First-principles data

When zinc-blende GaSb (F4̄3m, No. 216) is calculated with PW91, the shear modulus (Hill average) is 28.99 GPa, the Young's modulus (Hill average) is 71.87 GPa, the elastic constant C11 is 73.79 GPa, the elastic constant C12 is 32.11 GPa, the elastic constant C44 is 36.16 GPa and the Poisson's ratio (Hill average) is 0.240. In experiments on it, the shear modulus is 34 GPa (polycrystal, 298 K), the Young's modulus is 76 GPa (cubic, 298 K), the C11 is 90.89 GPa (zinc blende), the C12 is 40.4 GPa (ZnS type, single crystal, adiabatic), the C44 is 43.22 GPa (single crystal, 300 K) and the Poisson's ratio is 0.248 (isotropic average of measured elastic constants).
When Pb2SiGe3 (P3m1) is calculated with PET-OMat-S (machine-learned potential), the shear modulus (Hill average) is 22.34 GPa, the Young's modulus (Hill average) is 57.34 GPa, the elastic constant C11 is 77.99 GPa, the elastic constant C12 is 29.82 GPa, the elastic constant C13 is 23.95 GPa and the elastic constant C33 is 86.00 GPa.
We ran MACE-MPA-0 (machine-learned potential) on IrVSi₂ (Pmc2₁, No. 26) and found that its shear modulus (Hill average) is 36.93 GPa, its Young's modulus (Hill average) is 103.5 GPa, its Poisson's ratio (Hill average) is 0.401, its longitudinal speed of sound in a polycrystal is 4.865 km/s, its transverse speed of sound in a polycrystal is 1.980 km/s and its elastic Debye temperature is 282.4 K.
When In3AlN4 (Pm) is calculated with DFT-PBEsol, the shear modulus (Hill average) is 64.63 GPa, the Young's modulus (Hill average) is 169.4 GPa, the Poisson's ratio (Hill average) is 0.310, the Vickers hardness (empirical estimate) is 9.759 GPa and the longitudinal speed of sound in a polycrystal is 6.110 km/s.
We ran SevenNet-l3i5 (machine-learned potential) on ZrWTi2O8 (Pmmm) and found that its shear modulus (Hill average) is 77.65 GPa, its Young's modulus (Hill average) is 206.4 GPa, its Poisson's ratio (Hill average) is 0.329, its longitudinal speed of sound in a polycrystal is 7.232 km/s, its transverse speed of sound in a polycrystal is 3.651 km/s and its elastic Debye temperature is 534.6 K.
We ran PET-OMat-S+D3(BJ) (machine-learned potential) on Al2SeS (P-6m2) and found that its shear modulus (Hill average) is 18.36 GPa, its Young's modulus (Hill average) is 46.20 GPa, its elastic constant C11 is 97.44 GPa, its elastic constant C12 is 30.19 GPa, its elastic constant C13 is 11.25 GPa and its elastic constant C33 is 33.04 GPa.
When Ga₂Co₃Ni₂Fe₃ (P4mm, No. 99) is calculated with MACE-MPA-0 (machine-learned potential), the shear modulus (Hill average) is 77.14 GPa, the Young's modulus (Hill average) is 201.9 GPa, the elastic constant C11 is 225.9 GPa, the elastic constant C12 is 151.1 GPa, the elastic constant C13 is 150.8 GPa and the elastic constant C33 is 226.9 GPa.
When TiMoSe4 (Imma) is calculated with PET-MAD-S 1.6 (machine-learned potential), the shear modulus (Hill average) is 45.28 GPa, the Young's modulus (Hill average) is 108.0 GPa, the Poisson's ratio (Hill average) is 0.193, the longitudinal speed of sound in a polycrystal is 4.450 km/s, the transverse speed of sound in a polycrystal is 2.745 km/s and the elastic Debye temperature is 325.9 K.